How well do first-principles methods describe C5H8O5N2 (P-1)?

Volume: calculated: r²SCAN+rVV10 8.37 Å³/atom | lab: 8.94 Å³/atom (294 K, diffraction)